Computed values

Formula & Symmetry & Case & experiment & Functional & Remark & Result \\
\hline
CaGaInLa & No. 216 & - & - & PBEsol+D3 & - & near-Fermi-level density of states (DOS, window half-width ≈ 0.2 eV) 0.747 states/eV per atom; mean Fermi velocity ⟨v$_{F}$⟩ 4.740 10⁵ m/s \\
N$_{4}$TaTi$_{2}$Zr & No. 139 & lattice parameters set to Ti$_{2}$TaNbN$_{4}$ values & - & PBEsol & - & near-Fermi-level density of states (DOS, window half-width ≈ 0.2 eV) 0.398 states/eV per atom \\
AlAs$_{6}$Ga$_{3}$In$_{2}$ & No. 115 & - & - & r2SCAN & - & cell length a 4.107 angstrom; lattice parameter c 17.50 angstrom; mass density 5.149 g/cc; nearest-neighbor distance averaged over all atoms 2.495 angstrom \\
BeO & P42/mnm & - & volume = 6.97 Å³/atom (diffraction) & r2SCAN & - & average volume per atom 7.1 Å3/atom \\
AsBi$_{4}$Ga$_{2}$In$_{3}$ & No. 44 & - & - & SCAN+rVV10 & - & near-Fermi-level density of states (DOS, window half-width ≈ 0.2 eV) 0.118 states/eV per atom \\
ordered Mg$_{0.5}$Cd$_{0.25}$Hg$_{0.25}$Te & No. 82 & - & - & HSE06 & - & average volume per atom 34.5 Å3/atom \\
CaLaPt$_{4}$ & No. 12 & - & - & PBEsol & - & near-Fermi-level density of states (DOS, window half-width ≈ 0.4 eV) 0.645 states/eV per atom \\
Ag$_{3}$CdIn$_{2}$Pd$_{3}$Pt$_{3}$ & No. 35 & - & - & PET-OMat-S (machine-learned potential) & - & average volume per atom 17.1 Å3/atom \\
SnTa & No. 198 & - & - & rMS-RPBEl & - & near-Fermi-level density of states (DOS, window half-width ≈ 0.2 eV) 0.366 states/eV per atom \\
YScPdCu & Amm2 & - & - & r²SCAN+SOC & - & average volume per atom 20.1 Å3/atom \\
α-nickel monosulfide & No. 194 & - & NiS (R3m): highest zone-centre phonon = 370 cm⁻¹ (Raman) & r2SCAN & without LO-TO splitting & highest optical phonon frequency at Γ 294 cm-1 \\
Bi2Sn3Sb6 & R3m & - & - & PBEsol & - & near-Fermi-level density of states (DOS, window half-width ≈ 0.4 eV) 0.403 states/eV per atom; G$_{VRH}$ 24.49 GPa; Hill-averaged Young's modulus 62.47 GPa; elastic constant C$_{11}$ 82.04 GPa; elastic constant C$_{12}$ 22.29 GPa; elastic constant C$_{13}$ 37.45 GPa \\
ordered Mg$_{0.25}$Cd$_{0.5}$Zn$_{0.25}$O & No. 74 & - & - & r2SCAN & - & cell length a 6.326 angstrom; cell parameter along the b axis 6.345 angstrom; lattice parameter c 8.975 angstrom; mass density 6.978 g/cc; nearest-neighbor distance averaged over all atoms 2.196 angstrom \\
As$_{3}$Sc$_{4}$Se & No. 221 & - & - & PBEsol & - & near-Fermi-level density of states (DOS, window half-width ≈ 0.2 eV) 0.229 states/eV per atom; G$_{VRH}$ 59.77 GPa; Hill-averaged Young's modulus 147.9 GPa; elastic constant C$_{11}$ 216.3 GPa; elastic constant C$_{12}$ 32.93 GPa; elastic constant C$_{44}$ 44.59 GPa \\
Fr2TlInCl6 & Fm-3m & - & - & r2SCAN & - & average electron effective mass 0.40 m0 \\
Cl$_{3}$CuF$_{3}$LiSr & No. 1 & - & - & r²SCAN+D4 & not the ground state & E$_{form}$ -2.27 eV per atom \\